Calculated properties

Calculations on Hf4Sn2CN (P-3m1) with PET-OMat-S (machine-learned potential) yield an isotropic shear modulus μ (Hill approximation) of 77.18 GPa, a Young's modulus (Voigt–Reuss–Hill average) of 196.4 GPa, a c11 of 224.2 GPa, a c12 of 91.91 GPa, a c13 of 102.5 GPa and a c33 of 256.0 GPa.
Calculations on W3Ge2Si4 (Cm) (+2.25% biaxial strain in the (001) plane, other dimensions held) with r2SCAN (remark: doubtful) yield a strain energy per atom of 22.87 meV per atom.
With PBE+D3(BJ), we obtain for ZnCl2 (I-42d) a ΔE relative to Pna21 of -2.72 meV per atom.
Calculations on ordered Ga0.5Al0.5Ru (Fm-3m) (cell parameters taken from GaNi2Al) with PBEsol yield an average DOS within approximately ±0.2 eV of the Fermi level of 0.693 states/eV per atom, an average electron speed at the Fermi level of 5.736 10⁵ m/s, an isotropic shear modulus μ (Hill approximation) of 164.0 GPa, a Young's modulus (Voigt–Reuss–Hill average) of 429.4 GPa, a c11 of 531.6 GPa and a c12 of 297.2 GPa.
Calculations on Ta2NbSi6 (C222) with PBEsol yield a cell parameter a of 4.765 Å, a unit-cell edge length b of 8.257 Å, a c-axis lattice parameter of 6.559 Å, a ρ_calc of 8.021 g cm⁻³ and a mean NN distance of 2.566 Å.
With PBEsol, we obtain for B2 LaMg ((110)-plane biaxial strain: -0.5%) a volume per atom of 31 A^3/atom. When unstrained LaMg (Pm-3m) is measured, the volume is 31.17 Å³/atom (diffraction).
Calculations on TiGaAl (I4_1md) with PBEsol yield a heat of formation of -0.5 eV/atom.
With HSE06, we obtain for manganese disulfide (Pa-3) (antiferromagnetic order between adjacent (001) planes) a net magnetization of 0.0 Bohr magnetons per atom.
With PET-OMat-S+D3(BJ) (machine-learned potential), we obtain for SnBi2Sb2Te7 (P-3m1) (under 1.5 GPa) a lowest zone-center optical phonon frequency (negative if imaginary) of 21.85 1/cm.
With PBE, we obtain for beta-lithium phosphate a heat of formation of -2.4 eV/atom. In experiments on it, the formation enthalpy is -2096 kJ/mol (powder, 298.15 K, evaluated thermochemical data).
With HSE06@PBE, we obtain for ordered Ge0.25Si0.75C (P3m1) ((0001)-plane biaxial strain: -1.5%) a calculated electronic band gap of 2.8 eV.
With PBE+D3(BJ), we obtain for alpha-LiAlO2 (R-3m) a harmonic mean of the directional hole effective masses of 1.812 m0.
With PET-OMat-S (machine-learned potential), we obtain for HfZr5N6 (P-6m2) (+2.25% shear strain between [0001] and [1-100]) a strain energy per atom of 2.120 meV per atom and a shearing stress (τ) of 2.499 GPa.
With PBE, we obtain for ScBiAl2O6 (R3) (+1.6% uniaxial deformation along [1-100], cell otherwise fixed) (remark: doubtful) a harmonic mean of the directional hole effective masses of 1.624 m0.
With MACE-MPA-0 (machine-learned potential), we obtain for CdHgSeTe (P3m1) a heat of formation of -0.4 eV/atom.
With SCAN, we obtain for GePb6C (Pm) (remark: doubtful: it includes the strain energy of another functional's geometry) a heat of formation of 0.4 eV/atom.